Task: estimate the hybrid DFT (HSE06) result for a freestanding sheet of WSTe (remark: doubtful).
Answer: E_vac − E_CBM 4.3 eV

Task: estimate the PBE+D3(BJ) result for W₃MoS₈ (P6̄m2) (at 1.5 GPa).
Answer: volume strain εV -2.526 %

Q: What does DFT (PBEsol) give for Ge₃Sn₃N₈ (P6̄) (remark: doubtful)?
A: The orientationally averaged effective hole mass (harmonic average) is 2.510 m_e.

Task: estimate the HSE06@PBE result for SnGeSi₂O₈ (P2/m) (+1.5% biaxial strain in the (001) plane).
Answer: computed minimum vertical band gap 4.178 eV

Q: What does PW91 give for AlGa₂SbAs₂ (P3m1) (remark: doubtful: it includes the strain energy of another functional's geometry)?
A: The E_f is -0.3 eV/atom.

Task: estimate the DFT (PBE) result for TiNbC₂ (P4/mmm).
Answer: length of lattice vector a 3.122 Å, unit-cell parameter c 4.408 Å, density 6.369 g/cc and mean nearest-neighbour distance 2.204 Å

Q: What does WC give for KLaHfTiO₆ (F4̄3m) (remark: doubtful: it includes the strain energy of another functional's geometry)?
A: The E_f is -3.4 eV/atom.

Task: estimate the DFT (r2SCAN) result for L10 PdNi.
Answer: net spin moment 0.6 Bohr magnetons per atom

When LiZnN (F-43m) is measured, the band gap is 1.91 eV (at an unstated temperature).
Task: estimate the vdW-DF-C09 result for LiZnN (lithium zinc nitride) (F4̄3m).
Answer: computed electronic band gap 0.6 eV

When unstrained CsCdBr3 (P63/mmc) is measured, the optical gap is 4.1 eV (experimental value quoted from earlier work).
Task: estimate the PBE+D3(BJ) result for CsCdBr3 (P63/mmc) (+1% uniaxial strain along [11-20]).
Answer: computed electronic band gap 2.9 eV

Task: estimate the rev-vdW-DF2 result for a freestanding sheet of SnS₂ (tin disulfide) (on the lattice of PtS2).
Answer: E_vac − E_VBM 6.5 eV

In experiments on Ba (Im-3m), the density is 3.62 g/cm³ (cubic) and a = 5.02 Å (bcc, 298 K).
Task: estimate the DFT (PBEsol) result for bcc barium.
Answer: density 3.885 g/cc, mean nearest-neighbour distance 4.240 Å, length of lattice vector a 4.896 Å and average of the 8 shortest interatomic distances from the Ba site 4.240 Å